Computed values

According to HSE06@PBE, Sn3GeSi2N8 (Pm) (-3.6% biaxial strain in the (001) plane) has a theoretical lowest direct bandgap of 2.263 eV. At the PBE0@PBE level, HZO (Pc) (+1% strain applied along the [100] axis) shows a theoretical lowest direct bandgap of 6.468 eV. At the HSE level, BaCaMg$_4$P$_4$ (P2/m) shows a theoretical lowest direct bandgap of 1.984 eV. According to SCAN, AlGaO$_3$ (R32) has a theoretical lowest direct bandgap of 4.892 eV. In the lab, AlGaO3 (alloy, R-3c) shows a band gap of 6.45 eV (film, XPS energy-loss onset). At the HSE06@PBE level, germanium dioxide (Ima2) shows a theoretical lowest direct bandgap of 5.702 eV. When GeO2 (rutile, P42/mnm) is measured, the band gap is 4.68 eV. At the GW (G0W0@PBE) level, GeTiO$_4$ (Cmmm) (lattice fixed to that of GeSiO$_4$) shows a theoretical lowest direct bandgap of 3.421 eV. According to GW (G0W0@PBE), ilmenite-type lithium metaarsenate (-1.6% isotropic strain within the (0001) plane) has a theoretical lowest direct bandgap of 6.761 eV. According to GGA-PBEsol, beta-silicon nitride (initialized in the P63 phase) has a theoretical lowest direct bandgap of 4.272 eV. Experiment gives Si3N4 (cubic spinel, Fd-3m) a band gap of 4.8 eV (powder, soft X-ray absorption and emission spectroscopy). According to GGA-PBEsol, CdZn$_2$S$_2$Se (Imm2) has a theoretical lowest direct bandgap of 1.137 eV. According to optB88-vdW, spinel CdSc$_2$S$_4$ has a theoretical lowest direct bandgap of 0.966 eV. In experiments on it, the optical gap is 2.3 eV (spinel, optical absorption). According to HSE, Mg$_3$ZnS$_4$ (R-3m) (at a pressure of 6 GPa) has a theoretical lowest direct bandgap of 3.394 eV. At the PBE0 level, Ga$_3$As$_2$Sb (I-4m2) shows a theoretical lowest direct bandgap of 1.483 eV.